{"compound": "SbAsP₂", "space_group": "No. 1", "system": "2D sheet, N = 2 layers", "method": "HSEsol", "remark": "doubtful: the step to a band edge, which was taken from another method's bands, may not hold here", "electron affinity χ [eV]": 3.58}
{"compound": "Ti2SiGe", "space_group": "Pmmm", "method": "GGA-PBE", "DOS within ~0.4 eV of EF [states/eV per atom]": 0.630}
{"compound": "Sn₃ZnO₄", "space_group": "No. 25", "system": "2D sheet, N = 3 layers", "method": "HSE06@PBE", "remark": "doubtful", "electron affinity χ [eV]": 2.82}
{"compound": "(1 0 0)-oriented ThBi₂ surface", "space_group": "No. 129", "system": "11.3-Å-thick slab", "method": "r²SCAN+SOC", "vacuum work function [eV]": 3.98}
{"compound": "(11-20)-oriented PtCoO₂ surface", "space_group": "No. 166", "system": "5.6-Å-thick slab", "method": "GGA-PBEsol", "DOS within ~0.2 eV of EF [states/eV per atom]": 0.605}
{"compound": "cubic antiperovskite Ca₃NP", "method": "GGA-PBE", "cell volume per atom [Å^3/atom]": 21.1, "experiment": "volume 21.16 Å³/atom (diffraction)"}
{"compound": "W₂MoS₄Se₂", "system": "2D sheet", "method": "PW91", "remark": "doubtful", "valence band maximum below the vacuum level [eV]": 5.88}
{"compound": "rhombohedral BiAlO3", "space_group": "R3c", "system": "(11-20) surface, 8.0 Å film", "method": "HSE06@PBE", "calculated bandgap energy [eV]": 3.26}
{"compound": "Cd₂AsBr", "space_group": "No. 160", "system": "2D sheet, N = 4 layers", "method": "LDA", "remark": "doubtful", "vacuum work function [eV]": 4.94}
{"compound": "ordered In₀.₅Al₀.₅P", "space_group": "No. 156", "system": "Pb on the Al site, 1 of 9 replaced", "method": "GGA-PBE", "remark": "doubtful", "cell spin magnetic moment [Bohr magnetons]": 0.498, "largest local spin magnetic moment μ_spin [Bohr magnetons]": 0.049}
{"compound": "(0 1 0)-oriented ordered GaAs₀.₇₅Sb₀.₂₅ surface", "space_group": "No. 8", "system": "10.2-Å-thick slab", "method": "GGA-PBEsol", "electron affinity χ [eV]": 3.96}
{"compound": "ordered K₀.₅Rb₁.₅HgO₂", "space_group": "No. 38", "method": "GGA-PBE", "bulk modulus K [GPa]": 24}